Computed values

PBE gives BiScO3 (I4/mcm) a ΔH_f of -2.2 eV atom⁻¹.

PBEsol gives rhombohedral Y3Pt4 (R-3) a ΔH_f of -1.2 eV atom⁻¹.

rSCAN gives an ultrathin sheet of HfZrSe4 (strained +1% along both in-plane axes) an ionization energy of 5.9 eV.

SCAN predicts that monoclinic Ti2SiGe3 (C2) (uniaxially strained by +1% along [001], zero transverse strain) has a near-Fermi-level density of states (DOS, window half-width ≈ 0.2 eV) of 0.351 states/eV per atom.

r2SCAN gives cubic Cs4CdPb3Br12 (Im-3m) (remark: doubtful) a directionally averaged hole effective mass (harmonic mean) of 0.307 mₑ.

PBE predicts that orthorhombic AsNbO4 (Pnna) (remark: doubtful) has a directionally averaged hole effective mass (harmonic mean) of 3.404 mₑ.

HSE06@PBE predicts that trigonal InGa4AlAs6 (P3m1) (-1.5% strain applied along the [0001] axis) has a calculated E_g of 1.0 eV.

PBEsol predicts that monoclinic Al2PAs (Cm) (+1% strain applied along the [100] axis) has a ΔE vs. the undeformed cell of 0.861 meV/atom and a uniaxial stress (tension positive) of 1.294 GPa.

TPSS predicts that trigonal LaAl2Ge2 (P-3m1) has an atomic volume of 23 A^3/atom. Measurements on it find a volume of 22.43 Å³/atom (diffraction).

LDA predicts that tetragonal MgScTe2I (I-4m2) has a calculated minimum direct energy gap of 0.709 eV.

LDA gives an ultrathin sheet of zirconium nitride bromide (strained -1% along both in-plane axes) an ionization energy of 6.6 eV.

PBE gives tetragonal Mn2FeCo (P4mm) (+1.5% biaxial strain parallel to (110), zero out-of-plane strain) a mean nearest-neighbour distance of 2.453 Å, a minimum first-shell coordination distance d_min of Mn of 2.463 Å and a d_max from Mn to its first coordination shell of 2.529 Å.

GFN1-xTB (tight binding) predicts that GeSi3 (P-4m2) has an atomic volume of 23 A^3/atom.

PBE gives Cs3NbAl2Ge3 (P-62m) an atomic volume of 35 A^3/atom.

PBE gives orthorhombic MnFe2 (Fmmm) (biaxially strained by -4.5% in the (001) plane) a near-Fermi-level density of states (DOS, window half-width ≈ 0.2 eV) of 1.121 states/eV per atom, a mean magnitude of the group velocity on the Fermi surface of 3.377 10⁵ m/s, a spin polarization around the Fermi energy of 29.04 %, a largest local spin magnetic moment μ_spin of 2.030 μ_B, a ΔE vs. the undeformed cell of 72.72 meV/atom and a direction-averaged in-plane stress σ_ip (positive for tension) of -23.96 GPa.

PBE gives Li2IrS3 (C2/m) (remark: doubtful: it relaxed to a cell whose proportions differ from the given one's by over 8%) an atomic volume of 22 A^3/atom.

PBEsol predicts that trigonal In2PSb (P3m1) (biaxially strained by -0.5% in the (11-20) plane) has an ε_⊥ (normal to the (11-20) plane) of 0.416 %.

LDA gives PtS2 (P-3m1) (+2% biaxial strain in the (0001) plane) (remark: without LO-TO splitting) a highest optical phonon frequency at Γ of 354 cm^-1. In the lab, PtS2 (P-3m1) shows a highest zone-centre phonon of 343 cm⁻¹ (film, Raman).

PBE predicts that a sheet of GaGe2SbS5 (on the lattice of ScGe2SbS5) has a CBM effective mass of 0.18 mₑ.

LDA predicts that Ti2NbW3Al10 (P4mm) (+1.5% biaxial strain in the (110) plane) has an ε_⊥ (normal to the (110) plane) of -0.609 %.

PBE gives a sheet of HfSSe (on the lattice of MoSSe) an E_vac − E_F of 5.4 eV.

rev-vdW-DF2 predicts that rhombohedral CrRuCl3Br3 (R3) has a calculated E_g of 0.0 eV.

LAK predicts that orthorhombic TaW3Si3Ge (Pmm2) has a near-Fermi-level density of states (DOS, window half-width ≈ 0.2 eV) of 0.518 states/eV per atom.

LAK gives hexagonal CaZnGeSb2 (P-6m2) (lattice parameters set to CaZnGeAs2 values) a near-Fermi-level density of states (DOS, window half-width ≈ 0.2 eV) of 0.321 states/eV per atom.

PBEsol gives cubic CsGeBr3 (Pm-3m) an atomic volume of 33 A^3/atom.

PW91 gives tetragonal RuNiAl2 (P4/mmm) an atomic volume of 13 A^3/atom.

PBE gives Nb3Te4 (P63/m) (+0.5% biaxial strain in the (0001) plane) a lattice parameter along the a axis of 10.85 Å, a c lattice constant of 3.622 Å, a crystallographic density D_x of 7.105 g/cc, a mean nearest-neighbour distance of 2.803 Å, a minimum first-shell coordination distance d_min of Te of 2.786 Å and a d_max from Te to its first coordination shell of 3.006 Å. When unstrained Nb3Te4 (P63/m) is measured, a = 10.671, c = 3.647 Å.

PET-MAD-S 1.6 (machine-learned potential) gives AlB2-type yttrium diboride (-2% strain applied along the [11-20] axis) a lowest ω_opt(Γ) (< 0 if imaginary) of 321.7 cm^-1.

PBE gives Pb2ZrTiO6 (P4mm) a lattice parameter along the a axis of 5.673 Å, a c lattice constant of 4.433 Å, a crystallographic density D_x of 7.561 g/cc and a mean nearest-neighbour distance of 2.047 Å.

r2SCAN gives TaAs (P63mc) a near-Fermi-level density of states (DOS, window half-width ≈ 0.2 eV) of 1.143 states/eV per atom and a mean magnitude of the group velocity on the Fermi surface of 3.807 10⁵ m/s.

PBEsol gives orthorhombic Si2CO6 (C222) (5 GPa) a d_max from Si to its first coordination shell of 1.604 Å and a volumetric strain of -2.983 %.

SevenNet-0 (machine-learned potential) predicts that trigonal Ni5Cu3In4 (P3m1) (remark: without LO-TO splitting) has a highest optical phonon frequency at Γ of 188 cm^-1.